DFT results

Within DFT (LDA), L12 Mn3Ge (Pm-3m) is found to have a density of states within about 0.2 eV of the Fermi energy of 1.125 states/eV per atom, a ⟨vF⟩ of 1.932 10⁵ m/s, a spin polarization P close to the Fermi level of 66.98 % and a maximum local spin moment of 1.568 Bohr magnetons. In the lab, it shows an ordered moment of 0.87 μB (powder, for Mn, saturation magnetisation per Mn).
Within AM05, Mg₂HgZn₂S₅ (magnesium mercury zinc sulfide) (R3m, no. 160) (on the lattice of Mg2HgZn2Se5) is found to have a computed bandgap of 1.00 eV.
Within hybrid DFT (HSE06), ScKF₄ (scandium potassium fluoride) (P4/mmm, no. 123) is found to have a computed bandgap of 7.55 eV.
Ti2WRu (Fm-3m) was studied in MS-B86bl, where its enthalpy of formation equals -0.30 eV per atom.
MgZnTe₂ (magnesium zinc telluride) (P-4m2, no. 115) (-2.25% biaxial strain in the (001) plane) was studied in DFT (r2SCAN), where its computed bandgap equals 2.27 eV.
Bi₃SSbSeTe₄ (Cm, no. 8) was studied in SevenNet-0+D3(BJ) (machine-learned potential), where its arithmetic mean of the Voigt and Reuss shear moduli equals 10.39 GPa, its Hill-averaged Young's modulus equals 28.38 GPa, its maximum phonon frequency at Γ (simulation cell) equals 198.2 1/cm and its Poisson's ratio (Voigt–Reuss–Hill average) equals 0.366.
Within DFT (r2SCAN), RbAgS (rubidium silver sulfide) (P-6m2, no. 187) is found to have a conduction-band effective mass of 0.13 m_e.
AgAs₂CuGa₄Te₄ (C222, no. 21) was studied in vdW-DF2, where its arithmetic mean of the Voigt and Reuss shear moduli equals 17.31 GPa, its Hill-averaged Young's modulus equals 44.83 GPa, its maximum phonon frequency at Γ (simulation cell) equals 210.3 1/cm, its CuGa₂AsTe₂–AgGa₂AsTe₂ mixing energy (I-4m2 endmembers as reference) equals 5.096 meV/atom, its Poisson's ratio (Voigt–Reuss–Hill average) equals 0.295 and its vL (polycrystal) equals 3.448 km s⁻¹.
CuOTeY (P4/nmm, no. 129) was studied in DFT (PBEsol), where its average volume per atom equals 18.0 Å3/atom.
GeHfS₂ (R-3m, no. 166) was studied in DFT (PBEsol), where its average volume per atom equals 21.2 Å3/atom.
La2PdZnAs2O2 (P-4m2) (-0.8% uniaxial strain along [100]) was studied in DFT (r2SCAN), where its lowest q = 0 optical phonon frequency ν_opt (minus sign if imaginary) equals 57.15 1/cm.
Within hybrid DFT (HSE06), WRu4Al3 (Pmmm) is found to have a computed bandgap of 0.00 eV.